Simulation summary

Compound	Symmetry	System	Functional	Remark	Result	expt.
In5GaN6	P3m1	-	r2SCAN meta-GGA	-	volume 15 Å³/atom	-
SrZnCdF6	P312	-1% biaxial strain in the (0001) plane	AM05	-	strain-induced change in total energy 0.884 meV/atom; average of the two in-plane principal stresses (tension taken as positive) -0.836 GPa	-
γ-tellurium dioxide	-	-	r2SCAN meta-GGA	-	softest optical mode frequency at q = 0 (negative if unstable) 53.75 cm-1; average ε∞ 4.565; orientationally averaged refractive index in the long-wavelength limit 2.137	TeO2 (P41212): refractive index 2.35; TeO2 (alpha, tetragonal paratellurite, P41212): electronic permittivity 5.38 (single crystal, along c, 300 K, FT-IR reflectance)
BaAs3	C2/m	under biaxial strain of +1.6% in the (001) plane	HSE06 hybrid DFT	doubtful	calculated electronic band gap 0.3 eV	-
rutile stannic oxide	P4_2/mnm	[110] axis strained by -4.5%, remaining dimensions unchanged	rigid-ion Morse (force field)	-	strain-induced change in total energy 36.93 meV/atom; uniaxial stress (tension positive) -23.44 GPa	-
ZnAlAsS	R3m	under biaxial strain of +3% in the (10-10) plane	DFT-LDA	doubtful	average ε∞ 8.044; orientationally averaged refractive index in the long-wavelength limit 2.836	-
LaBi2O4Br	P4/mmm	-	DFT (PBEsol)	without LO-TO splitting	highest-frequency Γ mode without LO–TO splitting 499 cm-1	-
TiCoGe	P-62m	+3.6% biaxial strain in the (0001) plane, other dimensions held	r2SCAN meta-GGA	doubtful; without LO-TO splitting	highest-frequency Γ mode without LO–TO splitting 279 cm-1	-
PtCu2Ga	P4/mmm	-	HSE06 hybrid DFT	-	E_f -0.4 eV/atom	-
CsTlIn2Cl4	P2/m	-	AM05	doubtful	electron effective mass m* 0.45 m_0	-
WZ indium(III) phosphide	-	[11-20] axis strained by -2.4%, remaining dimensions unchanged	r2SCAN meta-GGA	-	strain-induced change in total energy 5.591 meV/atom; uniaxial stress (tension positive) -2.950 GPa	-
Mg3ZnTe4	P-43m	under biaxial strain of +1.5% in the (111) plane	HISS	-	calculated direct gap Eg,dir 2.943 eV	-
LaOsSi3	I4mm	-	HSE06 hybrid DFT	-	volume 18 Å³/atom	-
MgSn2	R-3m	-	PET-OMAD-S (machine-learned potential)	-	Voigt–Reuss–Hill shear modulus 13.14 GPa; aggregate Young's modulus Y (VRH) 35.47 GPa; c11 56.18 GPa; c12 30.44 GPa; c13 32.86 GPa; c33 50.01 GPa	-
Cs2SrF4	I4/mmm	biaxially strained by +1% in the (001) plane, cell otherwise fixed	r2SCAN meta-GGA	-	mean nearest-neighbour distance 2.529 Å; minimum first-shell coordination distance d_min of Cs 2.868 Å; distance from Cs to its farthest first-shell neighbor 2.868 Å	-
YAlSe3	R3m	-	optB86b-vdW	-	E_f -1.3 eV/atom	-
Ti3Ni3InGa2	Amm2	-	DFT (PBEsol)	-	electronic density of states near the Fermi level (within about 0.4 eV) 0.645 states/eV per atom; Voigt–Reuss–Hill shear modulus 66.94 GPa; aggregate Young's modulus Y (VRH) 175.2 GPa; frequency of the highest optical mode at Γ in the computed cell 281.0 cm-1; ΔH_mix relative to TiNiGa (P-62m) and TiNiIn (P-62m) 4.011 meV/atom; Poisson's ratio (Voigt–Reuss–Hill average) 0.309	-
MoPd3	P6_3/mmc	-	PET-OMAD-S (machine-learned potential)	-	Voigt–Reuss–Hill shear modulus 85.76 GPa; aggregate Young's modulus Y (VRH) 228.2 GPa; c11 356.8 GPa; c12 178.8 GPa; c13 138.8 GPa; c33 389.2 GPa	-
HfTiGe2	R-3m	-	HSE06 hybrid DFT	-	electronic density of states near the Fermi level (within about 0.2 eV) 0.189 states/eV per atom; ⟨vF⟩ 5.765 10⁵ m/s	-
nickel(II) tungstate (NiWO4)	P2/c	under biaxial strain of -1.5% in the (100) plane	SevenNet-l3i5 (machine-learned potential)	not the ground state; without LO-TO splitting	highest-frequency Γ mode without LO–TO splitting 849 cm-1	unstrained NiWO4 (wolframite, monoclinic, P2/c): highest zone-centre phonon 891 cm⁻¹ (powder, Raman)
MgZrZn	P4/nmm	-	PET-MAD-S 1.6 (machine-learned potential)	doubtful: it relaxed to a cell whose proportions differ from the given one's by over 8%	volume 20 Å³/atom	-
Y3Sc2GaN6	Cmmm	-	DFT (PBEsol)	doubtful: the gap is so narrow that the bands may be inverted	electron effective mass m* 0.20 m_0	-
HfTiFe4	F-43m	-	PBEsol+DMFT	-	largest paramagnetic-state d-shell local moment at long times 0.902 μB; largest instantaneous d-shell magnetic moment 2.014 μB; ratio of the quasiparticle effective mass to the band mass 2.097	-
MgSc2SiO6	R3	-	SevenNet-0 (machine-learned potential)	without LO-TO splitting	highest-frequency Γ mode without LO–TO splitting 698 cm-1	-
GaB2N2P	P3m1	-	DFT-LDA	-	volume 10 Å³/atom	-
Zn4SSe2Te	P3m1	-	DFT-LDA	-	electron effective mass m* 0.11 m_0	-
Ta2Nb2Au	C2/m	-	r2SCAN meta-GGA	-	D_calc 13.83 g/cc; mean nearest-neighbour distance 2.826 Å; a-axis length 10.12 Å; unit-cell parameter b 3.478 Å; c lattice constant 7.122 Å; lattice parameter β (conventional cell) 134.5 degrees	-
La3Te2S	P-3m1	P = 2 GPa	HSE06 hybrid DFT	-	electronic density of states near the Fermi level (within about 0.2 eV) 0.511 states/eV per atom	-
Li4TeSeS4	C2/m	-	HSE06 hybrid DFT	-	E_f -0.7 eV/atom	-
MgAgAs-type ErPdSb	-	-	PBEsol+SOC	doubtful	electronic density of states near the Fermi level (within about 0.4 eV) 1.966 states/eV per atom	-
ZrSnPtS6	P3m1	+0.75% [11-20]/[1-100] shear strain	rVV10	-	softest optical mode frequency at q = 0 (negative if unstable) 25.75 cm-1	-
CaCuZn	Imma	-	DFT-LDA	-	electronic density of states near the Fermi level (within about 0.2 eV) 0.568 states/eV per atom	-